Simulation summary

OsPAs [Pmn21] was studied in r2SCAN meta-GGA, where its hole effective mass m_h* harmonically averaged over directions equals 1.029 mₑ.
double perovskite caesium silver indium bromide [#225] (at 1.5 GPa) was studied in PW91 (remark: doubtful: so small a gap may close between the k-points), where its calculated band gap E_g equals 0.05 eV. When Cs2AgInBr6 (Fm-3m) at ambient pressure is measured, the optical gap is 2.36 eV (powder, diffuse reflectance).
Mo2SSe3 [P-3m1] (+1.5% biaxial strain in the (0001) plane) was studied in PBE+D3(BJ), where its calculated band gap E_g equals 0.41 eV.
Within HSE06@PBE, TaAlCa2O6 [#87] (at 4 GPa) is found to have a calculated direct gap E_g,dir of 6.082 eV.
rutile-type zirconium oxide (+1% biaxial strain in the (001) plane, other dimensions held) was studied in MACE-MPA-0+D3(BJ) (machine-learned potential), where its E_strain equals 3.347 meV/atom and its average in-plane stress (tensile positive) equals 3.982 GPa.
NbAlLu4O10 [#9] (+1.5% biaxial strain in the (001) plane) was studied in DFT (PBE), where its mean atomic volume equals 14.7 Å^3/atom.
Within PET-OMAD-S (machine-learned potential), Cs2Ge2Cl3Br3 [Cm] is found to have a G_VRH of 9.07 GPa and a VRH Young's modulus of 22.28 GPa.
Co13V2Ta11 [#166] was studied in DFT (PBE), where its total magnetic moment per atom equals 0.10 μ_B/atom.